Computed values

Compound & Symmetry & Functional & Mean atomic volume [Å3/atom] & experimental value \\
\hline
Mg2ThBr6 & P3m1 & r2SCAN+rVV10 & 27.9 & - \\
MgAs2O6 & P4_2/mnm & DFT-PBE & 9.8 & - \\
Zr4Ti2Zn9Al3 & R-3m & DFT-PBE & 16.5 & - \\
EuTa2O6 & P-31m & DFT-r2SCAN & 14.1 & EuTa2O6 (Pmmm): volume 13.02 Å³/atom (diffraction) \\
V2O2(CO3) & C2/c & DFT-r2SCAN & 9.7 & - \\
CaPd3Ge2 & Imma & DFT-r2SCAN & 17.9 & - \\
Zr5Pt3Sn & P6_3/mcm & DFT-PBE & 20.4 & - \\
AgVO3 & Cmmm & DFT-PBE & 57.9 & AgVO3 (C2/c): volume 14.08 Å³/atom (diffraction) \\
Be2ScF7 & C2/m & DFT-r2SCAN & 16.7 & - \\
TlHgF2 & P4/nmm & r2SCAN+rVV10 & 19.0 & - \\
Tl5Te2I & I4/mcm & r2SCAN+rVV10 & 34.3 & - \\
AcAl2Si2 & I4/mmm & DFT-r2SCAN & 20.7 & - \\